Simulation summary

| Formula | Symmetry | measured | Functional | Remark | Result |
|---|---|---|---|---|---|
| Ca2GeO4 | Pnma | - | derived from HSE06 and from r2SCAN's bands fitted to HSE06's (with spin-orbit coupling) | - | calculated Eg^SOC 5.46 eV |
| rubidium uranium titanium oxide Rb2UTiO6 | R3m, No. 160 | - | HSE06, on the structure from r2SCAN, of the electrons alone, at long wavelengths | - | HSE06 refractive index 2.255; birefringence Δn calculated with HSE06 0.020 |
| intermetallic YMgCu | P-62m, No. 189 | - | DFT (r2SCAN) | - | calculated bandgap energy 0.00 eV |
| ordered Na0.5Li0.5Br | Pmc21, No. 26 | - | DFT (r2SCAN) | - | volume per atom 29.6 Å^3/atom |
| ytterbium gold antimonide YbAuSb | P63mc, No. 186 | - | r2SCAN+rVV10 | - | magnetic moment per atom 0.00 μB/atom |
| lithium indium phosphide Li3InP2 | I-42d, No. 122 | - | DFT (r2SCAN) | without LO-TO splitting | highest optical phonon frequency at Γ 417 cm^-1 |
| Y7Ir6Cl2 | I4/mmm | - | r2SCAN+rVV10 | - | magnetic moment per atom 0.00 μB/atom |
| alpha-HNaO | - | - | DFT (r2SCAN) | - | magnetic moment per atom 0.00 μB/atom |
| L12 Rh3Zr | - | - | DFT (r2SCAN) | - | calculated bandgap energy 0.00 eV |
| rucklidgeite (PbBi2Te4) | R-3m | - | HSE06 with spin-orbit coupling | - | HSE06+SOC band gap 0.17 eV; signed inversion gap at the HSE06 level (positive if normal, negative if inverted) -0.47 eV; HSE06 topological band gap 0.00 eV |
| VGa3 | I4/mmm | - | phonons alone in PBEsol, at 300 K | - | electron λ_mfp(300 K) 21.4 nm |
| copper bromide CuBr | Fm-3m, No. 225 | CuBr (F-43m): volume = 23.03 Å³/atom (diffraction) | DFT (r2SCAN) | - | volume per atom 19.2 Å^3/atom |
| Bi2O4TeTh | P4/mmm, No. 123 | - | DFT (r2SCAN) | - | volume per atom 18.3 Å^3/atom |
| intermetallic SrAgCd | Imm2, No. 44 | - | DFT (r2SCAN) | - | ΔHf -0.32 eV/atom |
| monoclinic Ga2S3 | Cc | band gap = 3.2 eV | hybrid DFT (HSE06) | - | calculated bandgap energy 2.95 eV |
| thallium niobium tungsten oxide TlNbWO6 | Ima2, No. 46 | - | hybrid DFT (HSE06) | - | calculated bandgap energy 4.33 eV |